Calculated properties

When Cs3NdTm2Se6 (C2/m) is calculated with r2SCAN+rVV10 shifted to the HSE06 gap, the refractive index at 589 nm normal to the ab plane is 2.36, the refractive index along the b axis at 589 nm is 2.46 and the n (E ∥ a, λ = 589 nm) is 2.46.
We ran DFT-r2SCAN on SrPd$_{5}$Ge$_{3}$ (strontium palladium germanide) (Cmcm, orthorhombic) and found that its R at λ = 450 nm is 51 %, its R at λ = 550 nm is 56 %, its R at λ = 633 nm is 57 % and its R at λ = 650 nm is 58 %.
When the Cu-Au-Zn compound Cu$_{3}$Au$_{3}$Zn$_{8}$ (P$\bar{1}$, triclinic) is calculated with DFT-r2SCAN, the 3d orbital population per Cu atom (occupied states) is 9.8, the copper 3d band centre (filled states only, Fermi level at zero) is -3.10 eV, the 5d orbital population per Au atom (occupied states) is 9.8, the gold 5d band centre (filled states only, Fermi level at zero) is -5.00 eV, the 3d orbital population per Zn atom (occupied states) is 10 and the zinc 3d band centre (filled states only, Fermi level at zero) is -7.75 eV.
When the Y-Co-Al compound YCo$_{4}$Al (P$\bar{6}$m2, hexagonal) is calculated with r2SCAN + SOC, the MAE per unit volume is 2.13 MJ/m³, the anisotropy energy E$_{ani}$ is 0.28 meV per magnetic atom, the anisotropy field is 7.2 T, the dimensionless magnetic hardness (κ) is 2.21, the BH_max limit is 109 kJ/m³ and the spin magnetization μ₀M is 0.74 T. When YCo4Al (alloy, P6/mmm) is measured, the saturation moment per atom is 0.7 μB (4 K, magnetisation to 9 T).
We ran DFT-r2SCAN on MnGeOS (P4/nmm, tetragonal) and found that its density of states at the Fermi level is 0.40 per eV per atom.
When RbUOCl$_{4}$ (C2/m, monoclinic) is calculated with r2SCAN+rVV10, the absolute local spin moment on U including SOC is 0.84 μ_B.
When orthorhombic WOsCsO6 (Imma) is calculated with r2SCAN shifted to the HSE06 gap, the n (E ∥ a, λ = 589 nm) is 3.73, the refractive index along the b axis at 589 nm is 2.56 and the refractive index at 589 nm for light polarized along c is 2.76.
We ran DFT-r2SCAN on the Sc-Cu-Sn compound Sc$_{12}$Cu$_{6}$Sn (Im$\bar{3}$, cubic) and found that its calculated E$_{gap}$ with SO coupling is 0.00 eV.
When the Mg-Cu-Al compound MgCu$_{3}$Al$_{2}$ (P4/mmm, tetragonal) is calculated with DFT-r2SCAN, the Cu 3d partial density of states at the Fermi level per eV per Cu atom is 0.057 and the Al 3p partial density of states at the Fermi level per eV per Al atom is 0.21.
We ran DFT-r2SCAN on the V-Cr-Pd compound VCrPd$_{6}$ (P4/mmm, tetragonal) and found that its bulk resistivity times mean free path along the axis where the product is largest is 16.6 ×10⁻¹⁶ Ω m².
We ran DFT-r2SCAN on PtInF$_{7}$ (platinum indium fluoride) (P2$_{1}$/c, monoclinic) and found that its energy above the ground-state hull is 0.0 meV/atom, its cohesion energy is 3.65 eV atom⁻¹, its mass per unit volume is 6.41 g cm⁻³ and its DFT+SOC formation energy is -2.085 eV atom⁻¹.
We ran DFT-r2SCAN on Y$_{2}$Ni$_{4}$RuGe$_{3}$ (yttrium nickel ruthenium germanide) (P$\bar{4}$m2, tetragonal) and found that its 4s orbital population per Ge atom (occupied states) is 1.4, its germanium 4s band centre (filled states only, Fermi level at zero) is -9.43 eV, its 4p orbital population per Ge atom (occupied states) is 3.2 and its germanium 4p band centre (filled states only, Fermi level at zero) is -3.60 eV.
When the Sr-In-Bi compound Sr$_{2}$In$_{3}$Bi$_{2}$ (C2/m, monoclinic) is calculated with r2SCAN+rVV10, the shear modulus μ is 8.4 GPa, the Young's modulus of elasticity is 23.4 GPa, the Poisson's ratio is 0.39, the mass per unit volume is 7.02 g cm⁻³, the inverse volume compressibility is 36.2 GPa and the universal anisotropic index is 3.5.
We ran DFT-r2SCAN on the Ta-Nb-Fe compound Ta$_{2}$Nb$_{3}$Fe (Cmmm, orthorhombic) and found that its 44 component of the elastic stiffness tensor in Voigt notation is 57.3 GPa, its 55 component of the elastic stiffness tensor in Voigt notation is 23.9 GPa and its 66 component of the elastic stiffness tensor in Voigt notation is 65.3 GPa.
We ran DFT-r2SCAN on the Ni-Cu-Zn compound Ni$_{2}$CuZn$_{4}$ (I4/mmm, tetragonal) and found that its bulk resistivity times mean free path along the axis where the product is largest is 16.8 ×10⁻¹⁶ Ω m².
When TiTa$_{2}$B$_{4}$ (titanium tantalum boride) (Immm, orthorhombic) is calculated with DFT-r2SCAN, the interband ε$_{2}$ at 0.5 eV is 47, the interband ε$_{2}$ at 0.75 eV is 39, the interband ε$_{2}$ at 1 eV is 37, the interband ε$_{2}$ at 1.25 eV is 31, the interband ε$_{2}$ at 1.5 eV is 27 and the interband ε$_{2}$ at 2 eV is 20.
When MgFe$_{3}$O(PO$_{4}$)$_{3}$ (P2$_{1}$/m, monoclinic) is calculated with r2SCAN+U, the energy above the ground-state hull is 34 meV/atom and the mass per unit volume is 3.54 g cm⁻³.
When the Ba-Sr-Al-Sn compound Ba$_{2}$SrAl$_{2}$Sn$_{2}$ (Immm, orthorhombic) is calculated with DFT-r2SCAN, the interband ε$_{2}$ at 3 eV is 13 and the interband ε$_{2}$ at 5 eV is 4.9.
We ran DFT-r2SCAN on the Gd-Pd-Tl compound GdPdTl (P$\bar{6}$2m, hexagonal) and found that its perceptual lightness L* is 76, its CIELAB a* is 4, its CIE b* is 1 and its C* is 4.
When Rb6HgO2 (P-31m) is calculated with r2SCAN+rVV10, the σ$_{abs}$/V for a small spherical nanoparticle in water at λ = 400–700 nm is 19 μm²/μm³ and the σ$_{abs}$/V for a small spherical nanoparticle in water at λ = 700–1350 nm is 21 μm²/μm³.
We ran r2SCAN+U on AgCoPdO$_{4}$ (silver cobalt palladium oxide) (Imma, orthorhombic) and found that its conduction-band effective mass is 0.81 m₀.
We ran DFT-r2SCAN on Ag3MnSc3S8 (R-3m) and found that its magnetic moment is 0.00 μB/atom.
We ran DFT-HSE06 on CdMn(CO3)2 (R-3) and found that its calculated smallest direct gap is 4.56 eV.
When ZnV$_{2}$O$_{4}$ (zinc vanadium oxide) (P1, triclinic) is calculated with r2SCAN+U, the calculated energy band gap is 1.01 eV.
We ran r2SCAN+rVV10 on AlGeI (Cmcm, orthorhombic) and found that its abs(C$_{Q}$) for Ge is 34.7 MHz, its highest ν$_{NQR}$(Ge) is 5.56 MHz, its V$_{zz}$(I) is -40.0 ×10²¹ V/m², its I quadrupolar asymmetry parameter η$_{Q}$ is 0.32, its abs(C$_{Q}$) for I is 666 MHz and its highest ν$_{NQR}$(I) is 196 MHz.
When the Sr-Pt-Zn compound Sr$_{4}$Pt$_{3}$Zn (Pmm2, orthorhombic) is calculated with DFT-r2SCAN, the formation energy per atom is -0.76 eV atom⁻¹.
We ran r2SCAN+rVV10 on Cd2TeSe (P3m1) and found that its bulk-to-shear modulus ratio is 3.54, its longitudinal sound velocity is 3.38 km/s, its transverse speed of sound is 1.53 km/s, its mean sound velocity v$_{m}$ is 1.72 km/s, its T$_{D}$ is 163 K and its minimal lattice thermal conductivity (k$_{min}$) is 0.36 W/m-K.
We ran DFT-r2SCAN on the Yb-Pd-Ga compound YbPd$_{5}$Ga$_{2}$ (I4/mmm, tetragonal) and found that its average Bader volume of Yb is 14.0 Å3, its average Bader volume of Pd is 17.9 Å3 and its average Bader volume of Ga is 11.3 Å3.
When TbHoZn$_{2}$As$_{2}$O$_{2}$ (P4mm, tetragonal) is calculated with DFT-HSE06 (remark: 4f levels left out), the calculated energy band gap is 1.75 eV.
When ErFeO$_{3}$ (erbium iron oxide) (Pnma, orthorhombic) is calculated with r2SCAN+U, the bulk modulus is 199 GPa.
When C$_{2}$H$_{9}$N$_{9}$O (P$\bar{1}$, triclinic) is calculated with r2SCAN+rVV10, the effective mass of holes in a direction inclined at 2° to [1$\bar{1}$0] is 7.7 m₀.
When Na3Cu(NO3)(P2O7)·3H2O (P21/m) is calculated with DFT-r2SCAN, the shear modulus μ is 17.8 GPa, the Young's modulus of elasticity is 45.2 GPa, the Poisson's ratio is 0.27, the mass per unit volume is 2.50 g cm⁻³, the inverse volume compressibility is 32.4 GPa and the universal anisotropic index is 0.63.